DFT results

formula	space group	case	functional	volume [A^3/atom]	experiment
GeSb2Se2Te2	I-4m2	-	r²SCAN	28.5	-
Be2Cd2SeTe3	R3m	-	SCAN	26.8	-
AuTe2Cl	Cmcm	at 1.5 GPa	r²SCAN	26.4	AuTe2Cl (Cmcm) at ambient pressure: volume 26.16 Å³/atom (diffraction)
MoWSe4	P-6m2	-	GFN1-xTB (tight binding)	19.3	-
As3Se2S	P-3m1	at 5 GPa	PBE+D3(BJ)	18.7	-
ZrO2	C2/m	-	GGA-PBE	15.1	ZrO2 (P21/c): volume 11.73 Å³/atom (298 K, diffraction)
rutile-type SiO2	-	+1.5% uniaxial strain along [110]	BKS (force field)	7.7	unstrained SiO2 (P42/mnm): volume 7.75 Å³/atom (diffraction)
NaLiFe2O4	Imma	-	PBE+U	10.2	-